MoReSe4 (#187) / r2SCAN meta-GGA / N(E) within ~0.2 eV of E_F: 0.538 states/eV per atom
BaLaCr2O6 (#31) / PBE+U / volume: 12 A^3/atom
Ba4Nb2O9 (#176), +1.6% biaxial strain in the (0001) plane / DFT (PBEsol) / volume: 18 A^3/atom
ordered Mg0.5Zn0.5O (#156) / DFT (PBEsol) / volume: 10 A^3/atom
Ba2TiTaO6 (P4/mmm), -3% biaxial strain in the (001) plane / DFT (PBE) / theoretical E_gap: 0.0 eV
Si2CN4 (#41), -2.4% biaxial strain in the (001) plane / PET-MAD-S 1.6 (machine-learned potential) / volume: 13 A^3/atom
Ta2WCN2 (#6) / SevenNet-l3i5 (machine-learned potential) / ΔH_f: -0.5 eV per atom
NiAlCo (#156) / DFT (PBEsol) / net spin moment: 0.0 μB per atom
B2 FeAl, +1% biaxial strain in the (001) plane / MEAM (force field) / volume: 13 A^3/atom [observed: unstrained FeAl (Pm-3m): volume 12.32 Å³/atom (diffraction)]
Sc3YN (#221) / DFT (PBE) / volume: 20 A^3/atom
InGaTe2, sheet / HSE06@PBE / theoretical minimum direct band gap: 1.997 eV
SeMoO6 (P4/mmm), at 2.5 GPa / DFT (PBEsol) / a-axis length: 3.717 Å / unit-cell edge length c: 7.341 Å / density ρ: 4.436 g/cc / ⟨d_NN⟩: 1.834 Å
CdZn5S5Se (P3m1), +2% biaxial strain in the (11-20) plane, other dimensions held / HSE06@PBE / theoretical minimum direct band gap: 1.982 eV
IrCr2O6 (#136) / r2SCAN meta-GGA / net spin moment: 0.3 μB per atom
InGa3Al3N7 (#8) / rSCAN (remark: doubtful) / harmonic average of the effective mass of holes over crystal directions: 0.689 m₀
LaNi3 (#166), +0.5% biaxial strain in the (0001) plane / CHGNet 0.3.0 (machine-learned potential) / elastic strain energy: 0.352 meV per atom / mean biaxial stress (tension positive): 0.703 GPa